Calculated properties

GGA-PBEsol predicts that Mg [C2/m] has a shear modulus (Hill average) of 20.36 GPa, a Young's modulus (Hill average) of 51.75 GPa, an energy relative to the P63/mmc structure of -7.14 meV/atom, a Poisson's ratio (Hill average) of 0.271, a longitudinal speed of sound in a polycrystal of 6.017 km/s and a transverse speed of sound in a polycrystal of 3.372 km/s. When Mg (P63/mmc) is measured, the shear modulus is 16.5 GPa (298 K), the Young's modulus is 43.6 GPa, the Poisson's ratio is 0.29 (>99% pure), the longitudinal speed of sound is 5770 m/s (mean value) and the transverse speed of sound is 3050 m/s, or 3.05 km/s (mean value).
rev-vdW-DF2 gives Co2Pt3Al5 [Cmmm] a net magnetic moment of 0.12 μB per atom.
GGA-PBE predicts that Ba2RuSnO6 [P4/mmm] (remark: doubtful) has a formation energy of -1.94 eV per atom.
GGA-PBE gives HfZr [P-6m2] (at 4.5 GPa) a volume of 22.0 Å³ per atom.
SevenNet-l3i5 (machine-learned potential) gives WTeMo2O12 [I4mm] (+2% biaxial strain in the (001) plane) a volume of 14.9 Å³ per atom.
GGA-PBEsol predicts that Ga₆AlAs₆Sb [Cm] (-1.6% biaxial strain in the (001) plane) has a volume of 23.3 Å³ per atom.
r²SCAN gives SrSnS2 [P21/c] a mean distance from the Sr site to its 6 nearest neighbours of 3.043 Å.
GGA-PBE predicts that TiV₂WN₄ [Pmm2] (-1.6% biaxial strain in the (001) plane) has a longest distance from W to its first shell of neighbours of 2.105 Å and a strain normal to the (001) plane of 0.840 %.
Tersoff (force field) predicts that 4H-Ge [P6₃/mmc] (+1% biaxial strain in the (0001) plane) has a lowest optical phonon at the zone centre (negative if imaginary) of 73.92 cm⁻¹.
LDA predicts that TiVO₄ [Cmmm] (+3% biaxial strain in the (001) plane, other dimensions held) has a spin polarisation near the Fermi level of 96.27 % and a largest spin moment on one atom of 0.917 μB.
r²SCAN predicts that V₃B₄ [Immm] (-2% biaxial strain in the (010) plane) has a volume of 8.2 Å³ per atom. In experiments on unstrained V3B4 (Immm), the volume is 8.52 Å³/atom (diffraction).
GGA-PBEsol gives Li₂TaNbO₆ [R3̄] (-1% uniaxial strain along [1-100]) (remark: doubtful) a hole mass (harmonic mean over directions) of 1.737 m_e.
GFN1-xTB (tight binding) gives NbW₃S₈ [Pmm2] (+2.4% uniaxial strain along [001], other dimensions held) a density of states within about 0.4 eV of the Fermi level of 0.312 states/eV per atom, an energy relative to the unstrained cell of 5.198 meV/atom and a uniaxial stress, positive in tension of 3.877 GPa.
PET-OMat-S (machine-learned potential) predicts that K₂IBr [P4/mmm] has a shear modulus (Hill average) of 6.35 GPa, a Young's modulus (Hill average) of 16.10 GPa, an elastic constant C11 of 19.58 GPa, an elastic constant C12 of 10.79 GPa, an elastic constant C13 of 4.28 GPa and an elastic constant C33 of 26.21 GPa.
SCAN predicts that TlGa₃AlN₅ [R3m] (remark: doubtful: the gap is so narrow that the bands may be crossed or inverted) has a theoretical band gap of 0.02 eV.
PBE+D3(BJ) gives Pd₃P₂S₈ [P3̄m1] (-1.5% uniaxial strain along [1-100]) a mean electron effective mass of 1.07 electron masses.
PET-OMAD-S (machine-learned potential) gives CoCuTe₄ [P2₁/c] (+3% biaxial strain in the (001) plane, other dimensions held) an energy relative to the unstrained cell of 18.57 meV/atom and a mean in-plane stress, positive in tension of 4.195 GPa.
GGA-PBE gives AlTiTaO6 [P42nm] (remark: without LO-TO splitting) a highest zone-center phonon frequency of 824 cm⁻¹.
MACE-MPA-0 (machine-learned potential) gives wurtzite CdTe (started as wurtzite) a bulk modulus of 33 GPa. Experimentally, CdTe (F-43m) has a bulk modulus of 42.1 GPa.
SevenNet-0 (machine-learned potential) predicts that In₄Ga₂PAs₅ [C2] (+1.5% biaxial strain in the (001) plane) has an energy relative to the unstrained cell of 2.477 meV/atom and a mean in-plane stress, positive in tension of 0.966 GPa.
PET-MAD-S 1.6 (machine-learned potential) predicts that NaMgP [P6₃mc] (+0.75% biaxial strain in the (0001) plane) has an energy relative to the unstrained cell of 1.088 meV/atom and a mean in-plane stress, positive in tension of 0.918 GPa.
GGA-PBE predicts that VMnP [P4/nmm] (+1% biaxial strain in the (110) plane) has a volume of 12.3 Å³ per atom.
PBE+D3(BJ) gives 3R-WS₂ (-1.5% biaxial strain in the (0001) plane) a volume of 17.0 Å³ per atom. Experimentally, unstrained WS2 (R3m) has a volume of 17.74 Å³/atom (diffraction).
GGA-PBE gives HgZnBiCl [P3m1] a volume of 34.0 Å³ per atom.